DFT results

[GGA-PBEsol] cubic USi₃ (space group Pm3̄m): average volume per atom = 15.8 Å3/atom [measured: volume = 16.44 Å³/atom (diffraction)]
[GGA-PBEsol] trigonal Rh₂Pt₇ (space group P3̄1m): average volume per atom = 14.7 Å3/atom
[TASK] MnFe3PtNi3 (space group P-4m2): D(E) averaged from about 0.2 eV below to about 0.2 eV above E_F = 0.648 states/eV per atom, spin polarization ratio near the Fermi energy = 31.65 %, maximum spin magnetic moment on a single atom = 3.710 μB
[GGA-PBEsol] hexagonal VCu₃ (space group P6₃/mmc) (remark: not the ground state): compression modulus = 164 GPa
[r2SCAN meta-GGA] rhombohedral VMn₃Se₆ (space group R3̄), +1.6% biaxial strain in (0001), no Poisson relaxation: D(E) averaged from about 0.2 eV below to about 0.2 eV above E_F = 0.497 states/eV per atom, spin polarization ratio near the Fermi energy = 99.95 %, maximum spin magnetic moment on a single atom = 4.193 μB, strain energy = 4.186 meV atom⁻¹, mean in-plane normal stress in the tension-positive convention = 1.983 GPa
[GGA-PBEsol] monoclinic La₇YO₁₂ (space group Pm): average volume per atom = 15.1 Å3/atom
[SOGGA] tetragonal HfFeRhIn (space group P4₂/mmc): D(E) averaged from about 0.4 eV below to about 0.4 eV above E_F = 0.595 states/eV per atom
[r2SCAN meta-GGA] tetragonal Nb₃Cr (space group P4/mmm): volumetric mass density = 8.393 g cm⁻³, mean NN distance = 2.737 Å, cell length a = 3.172 Å, lattice parameter c = 6.503 Å, shortest interatomic distance involving Cr = 2.703 Å